First-principles data

When tetragonal zirconium ruthenium silicide ZrRu5Si4 [P4/mmm, #123] is calculated with optB88-vdW (remark: doubtful: it includes the strain energy of another functional's geometry), the E_form is -0.42 eV/atom.

When monoclinic thallium titanium oxide Tl2Ti2O7 [C2/m, #12] is calculated with DFT-HSE06, the E_form is -2.04 eV/atom.

When tetragonal hafnium zirconium vanadium oxide Hf2ZrVO8 [P-42m, #111] is calculated with mBEEF, the E_form is -3.44 eV/atom.

We ran DFT-HSE06 on tetragonal Rb2CdGeTe4 [I-42m, #121] and found that its E_form is -0.70 eV/atom.

We ran DFT-r2SCAN on kesterite CdCu2GeSe4 [I-4, #82] and found that its E_form is -0.41 eV/atom.

When NaLi2AcP2 [P-3m1] is calculated with mBEEF, the E_form is -1.06 eV/atom.

We ran PET-OMAD-S (machine-learned potential) on tetragonal GeBi2Te4 [I-4m2, #119] and found that its E_form is -0.05 eV/atom. As measured, GeBi2Te4 (R-3m) has a formation enthalpy of -149.8 kJ/mol (powder, 298 K, EMF of concentration cells).

When AgFe4MnSe8 [F-43m] is calculated with DFT-r2SCAN (remark: not the ground state), the E_form is -0.30 eV/atom.

When tetragonal Ni12In3Sn intermetallic [P4/mmm, #123] is calculated with r²SCAN+rVV10, the E_form is -0.07 eV/atom.

When tetragonal manganese silver indium telluride MnAgIn2Te4 [I-42m, #121] is calculated with DFT-HSE06, the E_form is -0.41 eV/atom.

When orthorhombic La5Sb4As [Immm, #71] is calculated with DFT-r2SCAN, the E_form is -1.59 eV/atom.

We ran DFT-PBEsol on cubic NbCo2Ag intermetallic [Pm-3m, #221] and found that its E_form is 0.10 eV/atom.